Computed values

ordered Zr2.5Ti0.5Sn (#139) by r2SCAN+SOC => energy of formation -0.37 eV/atom
LiZrRhSi (#216) by PET-MAD-S 1.6 (machine-learned potential) => energy of formation -0.74 eV/atom
Gd3RbK2S6 (C2/m) by r²SCAN => net moment 1.75 μB/atom
Sc6YGaO12 (#148) by r2SCAN+D3(BJ) => energy of formation -3.65 eV/atom
chalcopyrite CuGaSe2 (#122) by HSEsol => volume 21.4 Å³/atom; vs lab value: volume 21.76 Å³/atom (293 K, diffraction)
Ba2Bi2O2Te2S (#12) by HSE12s => calculated band gap 1.73 eV
RbN3 (#166) by HSE06 => density 2.202 g/cm³, mean distance to the nearest neighbour 1.640 Å, lattice constant a 4.478 Å, lattice constant c 16.60 Å, mean distance from the Rb site to its 6 nearest neighbours 3.037 Å; vs lab value: RbN3 (I4/mcm): density 2.79 g/cm³
BaIrRh (#74) by r²SCAN => density of states within about 0.2 eV of the Fermi level 1.030 states/eV per atom, Drude plasma energy (mean over directions) 3.702 eV, resistivity times mean free path, ρλ (mean over directions) 13.27 10⁻¹⁶ Ω m²
MoSi2-type Ti2Pd (I4/mmm), -4.5% biaxial strain in the (100) plane by r²SCAN => lattice constant c 9.474 Å, density 7.324 g/cm³, mean distance to the nearest neighbour 2.700 Å, shortest distance from Pd to its first shell of neighbours 2.700 Å, longest distance from Pd to its first shell of neighbours 2.700 Å, strain normal to the (100) plane 5.185 %; vs lab value: unstrained Ti2Pd (C11b, I4/mmm): a = 3.09, c = 10.04 Å
HgInAt4 (#82) by HSE06 => calculated band gap 0.00 eV
Sc4N2O3 (C2/m) by MACE-MPA-0 (machine-learned potential) => lowest optical phonon at the zone centre (negative if imaginary) 141.6 cm⁻¹
Cd3SnSe4 (Pm-3m) by MS-PBEl => density of states within about 0.4 eV of the Fermi level 0.155 states/eV per atom, energy of mixing from CdSe and SnSe in the Fm-3m structure -3.892 meV/atom
Dy2ScInO (#123) by PBEsol (remark: doubtful) => density 8.328 g/cm³, lattice constant a 4.738 Å, lattice constant c 4.447 Å, mean distance from the Dy site to its 2 nearest neighbours 2.369 Å
Pb4SnSe2Te3 (#160) by MACE-MPA-0 (machine-learned potential) => volume 32.8 Å³/atom
ZnTe (F-43m) by DD-RSH-CAM => calculated band gap 2.41 eV; vs lab value: band gap 2.26 eV (298 K)
ordered RuGe0.2Si0.8 (#123) by r²SCAN => phonon-limited resistivity at 300 K 5.3 μΩ cm
YRhF6 (#148) by rev-vdW-DF2 (remark: doubtful: it relaxed to a cell whose proportions differ from the given one's by over 8%) => energy of formation -2.82 eV/atom
CaPt3Cu2 (#191) by r²SCAN => density 12.32 g/cm³, mean distance to the nearest neighbour 2.650 Å, lattice constant a 5.351 Å, lattice constant c 4.090 Å, mean distance from the Ca site to its 18 nearest neighbours 3.275 Å
Hf3Se4Te2 (#12) by rVV10 => volume 28.0 Å³/atom
InGaZnO4 (#160), ε_biax = +1% in the (0001) plane by r²SCAN => lattice constant a 3.352 Å, lattice constant c 25.56 Å, density 6.287 g/cm³, mean distance to the nearest neighbour 1.990 Å, shortest distance from O to its first shell of neighbours 1.936 Å, longest distance from O to its first shell of neighbours 2.207 Å; vs lab value: InGaZnO4 (amorphous): density 5.9 g/cm³ (film, X-ray reflectivity)
Ca3S2Te (#164), (0001) in-plane biaxial strain of -2.25%, no out-of-plane cell relaxation by PBEsol => energy relative to the unstrained cell 10.41 meV/atom, mean in-plane stress, positive in tension -3.089 GPa
Ti2PtSSe5 (P3m1), at 4 GPa by r²SCAN => density of states within about 0.2 eV of the Fermi level 0.224 states/eV per atom
CuAlTe2 (R3m), +1.5% uniaxial strain along [1-100] by PBEsol (remark: without LO-TO splitting) => top optical phonon 360 cm-1
LaH2Br (#166), under an applied pressure of 1.5 GPa by HISS => calculated smallest direct gap 4.007 eV
Hf2SnS2Se4 (#156), ε_biax = -1.5% in the (0001) plane by rVV10 => calculated band gap 0.19 eV
Ti4FeZn (#123) by AM05 => volume 14.7 Å³/atom
RbKBr2 (R-3m) by r²SCAN => energy of formation -2.08 eV/atom
Ca3ZnO4 (#6) by BLYP => volume 16.2 Å³/atom
PdCu4In (#65) by HSEsol => density of states within about 0.4 eV of the Fermi level 0.263 states/eV per atom
Li2NaTaS4 (#111) by r²SCAN => calculated band gap 3.48 eV
MgHg2ZnTeS3 (Cm) by HSE06 => mean distance from S to its 4 nearest neighbours 2.505 Å, mean distance from Te to its 4 nearest neighbours 2.733 Å
IrSiS (P21/c) by HSE06 => calculated smallest direct gap 2.034 eV